DFT results

Calculations on monoclinic intermetallic Mn3CoCu2Al6 [P2/m] (at 4.5 GPa) with GGA-PBE yield a cell parameter a of 6.975 angstrom, a cell parameter along the b axis of 2.797 angstrom, a unit-cell parameter c of 8.385 angstrom, a mass density of 5.683 g/cm3, a mean nearest-neighbour (NN) spacing of 2.509 angstrom and a Co-site bond length averaged over the 12 nearest neighbours of 2.591 angstrom. Measurements on NiGe (Pnma) find a = 5.381, b = 3.428, c = 5.811 Å (diffraction, on the paper's own axes). Calculations on orthorhombic NiGe [Pnma] (-2.25% uniaxial strain along [100]) with GGA-PBE yield a cell parameter a of 5.269 angstrom, a cell parameter along the b axis of 3.532 angstrom, a unit-cell parameter c of 5.859 angstrom, a mass density of 8.000 g/cm3, a mean nearest-neighbour (NN) spacing of 2.346 angstrom and a shortest bond length from Ge to its first coordination sphere of 2.346 angstrom. With GGA-PBE, we obtain for rhombohedral Li2CdMn3O8 (lithium cadmium manganese oxide) [R-3m] (-1.5% biaxial strain in the (11-20) plane) a cell parameter a of 5.740 angstrom, a unit-cell parameter c of 16.32 angstrom, a mass density of 4.435 g/cm3, a mean nearest-neighbour (NN) spacing of 1.912 angstrom, a shortest bond length from O to its first coordination sphere of 1.856 angstrom and a longest O bond length in the first coordination shell of 1.955 angstrom. Calculations on tetragonal NbSF2 [P4/mmm] with GGA-PBEsol yield a cell parameter a of 4.052 angstrom, a unit-cell parameter c of 4.677 angstrom, a mass density of 3.525 g/cm3, a mean nearest-neighbour (NN) spacing of 2.104 angstrom, a shortest bond length from Nb to its first coordination sphere of 2.026 angstrom and a longest Nb bond length in the first coordination shell of 2.026 angstrom. Calculations on trigonal TiSi2C2Sn [P3m1] with GGA-PBEsol yield a cell parameter a of 3.090 angstrom, a unit-cell parameter c of 10.26 angstrom, a mass density of 4.832 g/cm3, a mean nearest-neighbour (NN) spacing of 2.066 angstrom, a shortest bond length from C to its first coordination sphere of 1.874 angstrom and a longest C bond length in the first coordination shell of 1.905 angstrom. With GGA-PBE, we obtain for monoclinic Nb6CrAs4 (niobium chromium arsenide) [C2/m] a cell parameter a of 15.34 angstrom, a cell parameter along the b axis of 3.526 angstrom, a unit-cell parameter c of 14.32 angstrom and an angle between the a and c axes of the conventional cell of 104.4 deg. Calculations on Ge9Sn2Si [Cm] with DFT-LDA yield a cell parameter a of 7.039 angstrom, a cell parameter along the b axis of 12.20 angstrom, a unit-cell parameter c of 7.034 angstrom, a mass density of 5.361 g/cm3, a mean nearest-neighbour (NN) spacing of 2.439 angstrom and an angle between the a and c axes of the conventional cell of 109.5 deg. Calculations on trigonal Pt3TeSe5 [P3m1] with PBE+D3(BJ) yield a cell parameter a of 3.823 angstrom, a unit-cell parameter c of 14.49 angstrom, a mass density of 10.03 g/cm3, a mean nearest-neighbour (NN) spacing of 2.554 angstrom, a shortest bond length from Pt to its first coordination sphere of 2.538 angstrom and a longest Pt bond length in the first coordination shell of 2.627 angstrom. With GGA-PBEsol, we obtain for orthorhombic intermetallic MoPtNi [Imm2] (-1% uniaxial strain along [001]) a cell parameter a of 2.696 angstrom, a cell parameter along the b axis of 3.780 angstrom, a unit-cell parameter c of 7.902 angstrom, a mass density of 14.42 g/cm3, a mean nearest-neighbour (NN) spacing of 2.605 angstrom and a shortest bond length from Pt to its first coordination sphere of 2.597 angstrom. Calculations on tetragonal Mn6PtNiN2 (manganese platinum nickel nitride) [P4/mmm] (-1.2% biaxial strain in the (001) plane) with DFT-LDA yield a cell parameter a of 3.619 angstrom, a unit-cell parameter c of 7.359 angstrom, a mass density of 10.53 g/cm3, a mean nearest-neighbour (NN) spacing of 1.964 angstrom, a shortest bond length from N to its first coordination sphere of 1.810 angstrom and a longest N bond length in the first coordination shell of 1.855 angstrom. In the lab, unstrained ScAlO3 (perovskite, Pnma) shows a density of 4.28 g/cm³. With GGA-PBEsol, we obtain for rhombohedral ScAlO3 (scandium aluminum oxide) [R3] (-1.5% biaxial strain in the (0001) plane) a cell parameter a of 4.977 angstrom, a unit-cell parameter c of 27.45 angstrom, a mass density of 4.058 g/cm3, a mean nearest-neighbour (NN) spacing of 1.919 angstrom, a shortest bond length from Sc to its first coordination sphere of 1.978 angstrom and a longest Sc bond length in the first coordination shell of 2.200 angstrom. Experimentally, InAs (P63mc) has a = 4.274 Å (wurtzite). Experimentally, InAs (sphalerite, F-43m) has a density of 5.66 g/cm³. Calculations on wurtzite InAs with GGA-PBE yield a cell parameter a of 4.357 angstrom, a unit-cell parameter c of 7.157 angstrom, a mass density of 5.356 g/cm3, a mean nearest-neighbour (NN) spacing of 2.671 angstrom, a shortest bond length from In to its first coordination sphere of 2.671 angstrom and a longest In bond length in the first coordination shell of 2.680 angstrom. With GGA-PBEsol, we obtain for monoclinic YScSi2O7 [C2] (+1% biaxial strain in the (010) plane) a cell parameter a of 6.747 angstrom, a cell parameter along the b axis of 8.568 angstrom, a unit-cell parameter c of 4.728 angstrom, a mass density of 3.747 g/cm3, a mean nearest-neighbour (NN) spacing of 1.730 angstrom and a shortest bond length from Y to its first coordination sphere of 2.210 angstrom. Experimentally, unstrained CsLaS2 (α-NaFeO2 type, R-3m) has a = 4.306, c = 24.08 Å (X-ray diffraction). Calculations on rhombohedral CsLaS2 (cesium lanthanum sulfide) [R-3m] (+2% biaxial strain in the (0001) plane) with GGA-PBEsol yield a cell parameter a of 4.368 angstrom, a unit-cell parameter c of 23.42 angstrom, a mass density of 4.323 g/cm3, a mean nearest-neighbour (NN) spacing of 3.063 angstrom, a shortest bond length from Cs to its first coordination sphere of 3.516 angstrom and a longest Cs bond length in the first coordination shell of 3.516 angstrom. Experimentally, unstrained AgTaN2 (R-3m) has a = 3.141, c = 18.81 Å (powder). Calculations on delafossite AgTaN2 [R-3m] (-1% biaxial strain in the (0001) plane) with r2SCAN meta-GGA yield a cell parameter a of 3.111 angstrom, a unit-cell parameter c of 18.99 angstrom, a mass density of 9.917 g/cm3, a mean nearest-neighbour (NN) spacing of 2.091 angstrom, a shortest bond length from Ag to its first coordination sphere of 2.099 angstrom and a longest Ag bond length in the first coordination shell of 2.099 angstrom. Calculations on Cu2Mn3SbO8 [R-3m] with PBE+U yield a cell parameter a of 6.116 angstrom and a unit-cell parameter c of 15.40 angstrom. Calculations on orthorhombic Sr2HfTiO6 (strontium hafnium titanium oxide) [Pmm2] (+2.4% biaxial strain in the (001) plane) with GGA-PBEsol yield a cell parameter a of 4.107 angstrom, a cell parameter along the b axis of 8.123 angstrom, a unit-cell parameter c of 3.998 angstrom, a mass density of 6.195 g/cm3, a mean nearest-neighbour (NN) spacing of 2.109 angstrom and a shortest bond length from Ti to its first coordination sphere of 1.846 angstrom. Calculations on Sn2Ge2SeS2Te [Pm] (Pm order with 44% unlike pairs) with GGA-PBEsol yield a cell parameter a of 4.585 angstrom, a cell parameter along the b axis of 3.953 angstrom, a unit-cell parameter c of 10.64 angstrom, a mass density of 5.627 g/cm3 and a mean nearest-neighbour (NN) spacing of 2.607 angstrom. Calculations on tetragonal GdPd3P (gadolinium palladium phosphide) [P4/nmm] with PBE+U yield a cell parameter a of 5.712 angstrom and a unit-cell parameter c of 5.489 angstrom. Calculations on rhombohedral ScBiO3 (scandium bismuth oxide) [R3c] with GGA-PBE yield a cell parameter a of 5.781 angstrom, a unit-cell parameter c of 14.61 angstrom, a mass density of 7.116 g/cm3 and a mean nearest-neighbour (NN) spacing of 2.111 angstrom. In the lab, TaRuSi (Ima2) shows a = 7.132, b = 11.292, c = 6.547 Å (orthorhombic TiFeSi type, 300 K, powder XRD, on the paper's own axes). With r2SCAN meta-GGA, we obtain for orthorhombic TaRuSi (tantalum ruthenium silicide) [Ima2] a cell parameter a of 7.262 angstrom, a cell parameter along the b axis of 11.15 angstrom, a unit-cell parameter c of 6.473 angstrom, a mass density of 11.79 g/cm3, a mean nearest-neighbour (NN) spacing of 2.510 angstrom and a shortest bond length from Ta to its first coordination sphere of 2.565 angstrom. Calculations on an isolated sheet of HfSnSeS3 (+0.8% uniaxial strain in its plane, at right angles to a shortest lattice vector) with GGA-PBE yield a cell parameter a of 7.380 angstrom, a cell parameter along the b axis of 13.15 angstrom, a mean nearest-neighbour (NN) spacing of 2.583 angstrom, a thickness t measured between outermost atomic centres of 3.260 angstrom, a shortest bond length from Sn to its first coordination sphere of 2.581 angstrom and a longest Sn bond length in the first coordination shell of 2.682 angstrom. With r2SCAN meta-GGA, we obtain for trigonal K3ClI2 [P-3m1] (+2.4% biaxial strain in the (11-20) plane) a cell parameter a of 4.882 angstrom, a unit-cell parameter c of 12.14 angstrom, a mass density of 2.754 g/cm3, a mean nearest-neighbour (NN) spacing of 3.379 angstrom, a shortest bond length from K to its first coordination sphere of 3.239 angstrom and a longest K bond length in the first coordination shell of 3.571 angstrom. In experiments on LaMn7O12 (C2/m), a = 7.522, b = 7.362, c = 7.517 Å (monoclinic quadruple perovskite I2/m, 93 K, I2/m setting, neutron powder diffraction, on the paper's own axes). Calculations on monoclinic LaMn7O12 with PBE+U yield a cell parameter a of 10.69 angstrom, a cell parameter along the b axis of 7.548 angstrom, a unit-cell parameter c of 7.589 angstrom and an angle between the a and c axes of the conventional cell of 134.5 deg. Calculations on tetragonal CuInSn2P4 (copper indium tin phosphide) [I-4] with GGA-PBEsol yield a cell parameter a of 5.694 angstrom, a unit-cell parameter c of 11.38 angstrom, a mass density of 4.856 g/cm3, a mean nearest-neighbour (NN) spacing of 2.372 angstrom, a shortest bond length from Cu to its first coordination sphere of 2.274 angstrom and a longest Cu bond length in the first coordination shell of 2.274 angstrom. Calculations on monoclinic ZrGe3Si2N8 [C2] (-3% biaxial strain in the (001) plane) with GGA-PBEsol yield a cell parameter a of 9.375 angstrom, a cell parameter along the b axis of 6.486 angstrom, a unit-cell parameter c of 6.581 angstrom, a mass density of 5.275 g/cm3, a mean nearest-neighbour (NN) spacing of 1.766 angstrom and a shortest bond length from Zr to its first coordination sphere of 2.013 angstrom. Experimentally, unstrained SrCeO3 (orthorhombic perovskite, Pnma) has a density of 5.81 g/cm³ (298 K, theoretical density from lattice parameters, X-ray diffraction). With GGA-PBE, we obtain for SrCeO3 [P3m1] (-3% biaxial strain in the (0001) plane) a cell parameter a of 3.746 angstrom, a unit-cell parameter c of 6.272 angstrom, a mass density of 6.008 g/cm3, a mean nearest-neighbour (NN) spacing of 2.296 angstrom, a shortest bond length from Ce to its first coordination sphere of 2.182 angstrom and a longest Ce bond length in the first coordination shell of 2.527 angstrom. With GGA-PBEsol, we obtain for Cu2CdSiSe4 [I-4] a cell parameter a of 5.608 angstrom, a unit-cell parameter c of 11.24 angstrom, a mass density of 5.480 g/cm3 and a mean nearest-neighbour (NN) spacing of 2.379 angstrom. Calculations on monoclinic LiInBr2I2 [P2/m] (+1% biaxial strain in the (100) plane) with PBE+D3(BJ) yield a cell parameter a of 6.606 angstrom, a cell parameter along the b axis of 4.127 angstrom, a unit-cell parameter c of 6.926 angstrom, a mass density of 4.745 g/cm3, a mean nearest-neighbour (NN) spacing of 2.780 angstrom and a shortest bond length from I to its first coordination sphere of 2.947 angstrom. With GGA-PBE, we obtain for rhombohedral NaBiH6 (sodium bismuth hydride) [R-3] (-0.75% biaxial strain in the (0001) plane) (remark: doubtful) a cell parameter a of 5.047 angstrom and a unit-cell parameter c of 15.01 angstrom. With r2SCAN meta-GGA, we obtain for monoclinic InAl5N6 (indium aluminum nitride) [Cm] (-1.2% biaxial strain in the (100) plane) a cell parameter a of 11.71 angstrom, a cell parameter along the b axis of 3.128 angstrom, a unit-cell parameter c of 7.442 angstrom, a mass density of 4.196 g/cm3, a mean nearest-neighbour (NN) spacing of 1.896 angstrom and a shortest bond length from In to its first coordination sphere of 2.082 angstrom. Calculations on PbZnSe2 [R-3m] with GGA-PBE yield a cell parameter a of 4.067 angstrom, a unit-cell parameter c of 20.35 angstrom, a mass density of 7.355 g/cm3 and a mean nearest-neighbour (NN) spacing of 2.822 angstrom.